Within r2SCAN+rVV10, the Bi1 Ge1 O4 (11-1) surface (space group P2/c) is found to have a WF of 6.65 eV.
Within r2SCAN+rVV10, Bi2 Ca1 O4 (space group P42/mbc) is found to have a net magnetic moment μ of 0.00 Bohr magnetons per atom.
the C2 Ga1 Hf4 In1 (10-11) surface (space group P-6m2) was studied in r2SCAN, where its surface energy equals 2.10 J m-2.
Within r2SCANh, Cd1 Ga36 P36 S1 (space group R3) (no spin) is found to have a ΔHf of -0.55 eV/atom.
Ag11 B4 Li2 Sc1 (space group P-3m1) was studied in PBEsol, where its calculated density equals 8.29 g cm⁻³, its formation energy ΔEcp relative to the most competing phases equals 69 meV atom⁻¹ and its electronic density of states at the Fermi level N(EF) equals 0.28 per eV per atom.
N3 Y1 Zr2 (space group I4/mmm) was studied in r2SCAN, where its compression modulus equals 222 GPa.
Within Boltzmann transport with scattering in proportion to the density of states (r2SCAN's bands fitted to HSE06's, with spin-orbit coupling), CaO2 (space group Cmce) (temperature: 600, bands: hse06, doping: 21) is found to have a Seebeck coefficient at 600 K and an electron concentration of 10²¹ cm⁻³ with a scattering rate proportional to the density of states of -104 μV/K and a Seebeck coefficient α with DOS-proportional scattering at a p-type doping level of 10²¹ cm⁻³ and 600 K of 97 μV/K.
Au1 Lu1 Sn1 (space group F-43m) was studied in r2SCAN, where its net magnetic moment μ equals 0.00 Bohr magnetons per atom.
Measurements on PbBiO2I (alloy, I4/mmm) find a band gap of 2.39 eV (optical absorption edge). PbBiO2I (space group Cmcm) was studied in HSE06, where its theoretical Eg (direct) equals 3.39 eV, its theoretical band-gap energy (incl. SOC) equals 2.51 eV, its calculated density equals 8.36 g cm⁻³ and its formation energy ΔEcp relative to the most competing phases equals -36 meV atom⁻¹.
Within r2SCAN, Ba3(PO4)2 (space group R-3m) is found to have a G-modulus of 37 GPa and an elastic modulus of 97 GPa.
Fe1 Mn1 O6 Ti2 (space group R3) was studied in HSE06, where its theoretical Eg (direct) equals 2.32 eV, its calculated density equals 4.77 g cm⁻³ and its formation energy ΔEcp relative to the most competing phases equals 37 meV atom⁻¹.
In3 O6 Sn1 (space group R3) was studied in r2SCAN, for the best-conducting or the mean polarisation, where its threshold energy for interband transitions to give ε″ = 1 (most conductive or averaged polarisation) equals 4.87 eV and its lowest plasmon energy (best-conducting or mean polarization) equals 1.80 eV.
the La1 Na1 Pb2 Se5 Sn1 (010) surface (space group Cm) was studied in r2SCAN, where its surface energy equals 0.24 J m-2.
Cu2 O6 Pb1 W1 (space group Cmcm) was studied in r2SCAN+U (remark: without scattering by spins), where its r2SCAN+U phonon thermal conductivity in the a direction at room temperature from Boltzmann transport theory equals 2.48 W/m·K, its b-axis lattice thermal conductivity κl at room temperature from Boltzmann transport theory at the r²SCAN+U level equals 1.39 W/m·K, its lattice thermal conductivity along the c axis at room temperature (BTE, r2SCAN+U) equals 4.50 W/m·K, its lattice thermal conductivity along the most conductive direction at room temperature (BTE, r2SCAN+U) equals 4.50 W/m·K and its average lattice thermal conductivity of the isotopically pure crystal at room temperature (BTE, r2SCAN+U) equals 2.80 W/m·K.
Within r2SCAN, the Ba2 Ir1 O6 Sc1 (210) surface (space group Fm-3m) is found to have a surface energy of 1.40 J m-2.
Within r2SCAN, the (331) surface of NiBeSi (space group F-43m) (no spin) is found to have a surface energy of 1.43 J m-2.